First-principles data

Q: What does HSE give for cesium sodium bismuth chloride (I4/m, No. 87)?
A: The calculated lowest direct bandgap is 4.89 eV.

Q: What does HSE give for α-sodium antimony disulfide?
A: The calculated lowest direct bandgap is 1.43 eV.
Experimentally, NaSbS2 (alloy, Fm-3m) has a smallest direct gap of 2.0 eV (film, optical absorption).

Task: estimate the GGA-PBE result for In2TeSe2 (Cm).
Answer: calculated lowest direct bandgap 0.40 eV

Task: estimate the HSE result for KB4O6F (R3).
Answer: calculated lowest direct bandgap 7.40 eV